DFT results

PBEsol predicts that orthorhombic Rb$_{2}$AgP [Cmcm, orthorhombic] has a harmonic average of the effective mass of holes over crystal directions of 1.519 m_0.
PBEsol predicts that orthorhombic Pt$_{5}$Ga$_{3}$ [Pbam, orthorhombic] (-3% uniaxial strain parallel to [001]) has an average volume per atom of 15 A^3/atom. In experiments on unstrained Pt5Ga3 (Cmmm), the volume is 14.74 Å³/atom (diffraction).
HSEsol gives Ta5WNb6 [Immm] an average volume per atom of 17 A^3/atom.
r²SCAN gives rock-salt InSe (1.5 GPa) an elastic stiffness constant C$_{44}$ of 16.55 GPa, a Poisson's ratio (Voigt–Reuss–Hill average) of 0.383, a longitudinal sound speed in the polycrystalline material of 3.643 km s⁻¹, a transverse sound velocity v$_{t}$ of the polycrystalline aggregate of 1.588 km s⁻¹ and a θ$_{D}$ from the mean sound velocity of 183.6 K. When InSe (hexagonal) at ambient pressure is measured, the Debye temperature is 190 K.